DFT results

CoFe4Mn2Ni5 (Pmm2) was studied in PET-OMat-S (machine-learned potential), where its atomic volume equals 11.1 Å^3/atom.

Within rigid-ion Morse (force field), barium stannate (R-3c) is found to have an atomic volume of 14.0 Å^3/atom. In the lab, BaSnO3 (Pm-3m) shows a volume of 13.87 Å³/atom (diffraction).

Within PET-MAD-S 1.6 (machine-learned potential), Cl2FPb (I4/mmm) is found to have an atomic volume of 32.8 Å^3/atom.

Zr3NbTa2Au4 (Amm2) was studied in PET-MAD-S 1.6 (machine-learned potential), where its atomic volume equals 19.0 Å^3/atom.